Computed values

1. monoclinic PaSn4S7 (protactinium tin sulfide) in Cm: r²SCAN+rVV10 volume per atom 26 Å3/atom
2. monoclinic AgPSe3Tl in P2_1/c: r²SCAN+rVV10 volume per atom 26 Å3/atom
3. orthorhombic Ni-Pt-Al compound Ni3Pt3Al2 in Pmmm: r2SCAN volume per atom 13 Å3/atom
4. tetragonal SrZrN2 (strontium zirconium nitride) in P4/nmm: r2SCAN volume per atom 17 Å3/atom
5. SrCu2Ga2 in P4/nmm: r2SCAN volume per atom 19 Å3/atom
6. orthorhombic Co-Pd-Ga compound Co3Pd2Ga8 in Cmmm: r2SCAN volume per atom 15 Å3/atom
7. ThIrAl in P-62m: r2SCAN volume per atom 21 Å3/atom
8. orthorhombic Mn-Co-Sn compound Mn2CoSn in Imm2: r2SCAN volume per atom 15 Å3/atom
9. monoclinic cobalt diarsenide in P2_1/c: r2SCAN volume per atom 15 Å3/atom; vs observed: volume 15.42 Å³/atom (diffraction)
10. Au4InP10 in R3m: r2SCAN volume per atom 19 Å3/atom
11. tetragonal LaNiAuGe2 (lanthanum nickel gold germanide) in I-4m2: r2SCAN volume per atom 19 Å3/atom
12. Ba8H2As4O in I4/mmm: r²SCAN+rVV10 volume per atom 30 Å3/atom